Simulation summary

compound	space group	case	method	remark	result	observed
monoclinic RuNiSi2	P2_1, #4	uniaxial [001] strain of -0.8%	DFT (PBEsol)	-	lattice parameter along the a axis 4.569 angstrom; length of lattice vector b 4.616 angstrom; unit cell dimension c 4.523 angstrom; crystal density 7.516 g/cc; average nearest-neighbour interatomic distance 2.362 angstrom; minimum first-shell distance around Si 2.342 angstrom	-
orthorhombic tantala	Cmmm, #65	-0.5% (010) biaxial strain	DFT-LDA	-	lattice parameter along the a axis 3.802 angstrom; length of lattice vector b 12.99 angstrom; unit cell dimension c 3.829 angstrom; crystal density 7.759 g/cc; average nearest-neighbour interatomic distance 1.923 angstrom; minimum first-shell distance around Ta 1.895 angstrom	unstrained Ta2O5 (phase not stated): density 8.2 g/cm³ (given as specific gravity)
γ-TiCu	-	+0.75% (110) biaxial strain	DFT (PBEsol)	-	lattice parameter along the a axis 3.080 angstrom; unit cell dimension c 5.887 angstrom; crystal density 6.628 g/cc; average nearest-neighbour interatomic distance 2.560 angstrom; minimum first-shell distance around Ti 2.603 angstrom; longest Ti–neighbour distance in the first coordination sphere 3.152 angstrom	unstrained TiCu (amorphous): density 6.25 g/cm³; unstrained TiCu (γ, B11, P4/nmm): a = 3.11, c = 5.89 Å
PdPtSbBi	P3m1	-	DFT (PBE)	-	lattice parameter along the a axis 4.273 angstrom; unit cell dimension c 5.664 angstrom; crystal density 11.72 g/cc; average nearest-neighbour interatomic distance 2.793 angstrom	-
In3P2As	P3m1	-	DFT (PBE)	-	lattice parameter along the a axis 4.266 angstrom; unit cell dimension c 10.46 angstrom; crystal density 4.847 g/cc; average nearest-neighbour interatomic distance 2.596 angstrom	-
tetragonal AgIn	P4/mmm, #123	-	DFT (PBEsol)	-	lattice parameter along the a axis 3.061 angstrom; unit cell dimension c 4.159 angstrom; crystal density 9.489 g/cc; average nearest-neighbour interatomic distance 3.002 angstrom	-
orthorhombic BiAlO3	Pmm2, #25	P = 12 GPa	DFT (PBE)	-	lattice parameter along the a axis 2.924 angstrom; length of lattice vector b 3.691 angstrom; crystal density 8.441 g/cc; average nearest-neighbour interatomic distance 1.966 angstrom; minimum first-shell distance around O 1.846 angstrom; longest O–neighbour distance in the first coordination sphere 2.271 angstrom	BiAlO3 (perovskite, R3c) at ambient pressure: density 8.201 g/cm³ (from unit-cell volume)
TlGaSSe	P3m1	+2.25% biaxial strain in the (0001) plane	PBE+D3(BJ)	-	lattice parameter along the a axis 3.953 angstrom; unit cell dimension c 15.84 angstrom; crystal density 5.970 g/cc; average nearest-neighbour interatomic distance 2.562 angstrom; minimum first-shell distance around S 2.459 angstrom; longest S–neighbour distance in the first coordination sphere 2.604 angstrom	-
lautite (CuAsS)	Pnma	-	r2SCAN meta-GGA	-	lattice parameter along the a axis 11.34 angstrom; length of lattice vector b 3.770 angstrom; unit cell dimension c 5.408 angstrom; crystal density 4.901 g/cc; average nearest-neighbour interatomic distance 2.269 angstrom; minimum first-shell distance around Cu 2.276 angstrom	a = 11.347, b = 3.753, c = 5.453 Å (298 K, diffraction, on the paper's own axes); CuAsS (lautite, Pna21): density 4.9 g/cm³
HfSiO4	Cmmm	-	DFT (PBEsol)	doubtful	lattice parameter along the a axis 6.364 angstrom; mean distance between the hafnium site and the 6 closest atoms 2.060 angstrom	-
hexagonal SnSSe	P6_3mc, #186	+1.5% (0001) biaxial strain	PBE+D3(BJ)	-	lattice parameter along the a axis 3.807 angstrom; unit cell dimension c 11.77 angstrom; crystal density 5.164 g/cc; average nearest-neighbour interatomic distance 2.659 angstrom; minimum first-shell distance around S 2.633 angstrom; longest S–neighbour distance in the first coordination sphere 2.633 angstrom	-
tetragonal Mg5Cd2O7	I4/mmm, #139	+3% (001) biaxial strain	DFT (PBE)	-	lattice parameter along the a axis 3.252 angstrom; unit cell dimension c 30.28 angstrom; crystal density 4.753 g/cc; average nearest-neighbour interatomic distance 2.100 angstrom; minimum first-shell distance around Cd 2.288 angstrom; longest Cd–neighbour distance in the first coordination sphere 2.300 angstrom	-
trigonal Cd2SeTe	P3m1, #156	-	DFT-LDA	-	lattice parameter along the a axis 4.376 angstrom; unit cell dimension c 7.169 angstrom; crystal density 6.026 g/cc; average nearest-neighbour interatomic distance 2.642 angstrom	-
zinc-blende gallium(III) phosphide	-	-	DFT (PBE)	-	lattice parameter along the a axis 5.502 angstrom; crystal density 4.015 g/cc; average nearest-neighbour interatomic distance 2.383 angstrom	a = 5.451 Å (powder X-ray diffraction), density 4.13 g/cm³ (theoretical density)
trigonal In3GaTe2Se2	P3m1, #156	+1% (0001) biaxial strain	PBE+D3(BJ)	-	lattice parameter along the a axis 4.155 angstrom; unit cell dimension c 16.85 angstrom; crystal density 5.454 g/cc; average nearest-neighbour interatomic distance 2.707 angstrom; minimum first-shell distance around Ga 2.629 angstrom; longest Ga–neighbour distance in the first coordination sphere 2.704 angstrom	-
tetragonal CoAgCuAl	I-4m2, #119	-2% (001) biaxial strain	DFT (PBEsol)	-	lattice parameter along the a axis 3.586 angstrom; unit cell dimension c 7.989 angstrom; crystal density 8.319 g/cc; average nearest-neighbour interatomic distance 2.536 angstrom; minimum first-shell distance around Ag 2.536 angstrom; longest Ag–neighbour distance in the first coordination sphere 2.684 angstrom	-